Calculated properties

beta-Cu2HgI4 (space group I-42m), -3% uniaxial strain along [001] by LDA -> calculated min. direct gap 0.560 eV [expt.: Cu2HgI4 (I-42m): band gap 1.96 eV (film, optical measurement)]
BI3 (space group P63/m), 4 GPa by DD-RSH-CAM -> calculated min. direct gap 3.747 eV
ordered Si0.4Ge0.6 (space group R-3m) by SCAN -> calculated min. direct gap 0.867 eV
double perovskite Ca3WO6, ε_biax = +2.4% in the (100) plane, all other strains zero by HSE06 -> calculated min. direct gap 4.916 eV, ΔE vs. the undeformed cell 13.39 meV per atom, ⟨σ∥⟩ (tension positive) 6.551 GPa
Hf2ZrS6 (space group Cm), -1% strain applied along the [100] axis by PBEsol -> calculated min. direct gap 1.007 eV
AlNbO4 (space group I-4m2), +1% biaxial strain in the (001) plane by M08-HX -> calculated min. direct gap 6.430 eV
ordered Sr0.75Ca0.25O (space group Pm-3m) by HSE06 -> calculated min. direct gap 4.862 eV
Rb2GeF4Br2 (space group I4/mmm), under biaxial strain of +1.5% in the (100) plane by B3PW91 -> calculated min. direct gap 5.773 eV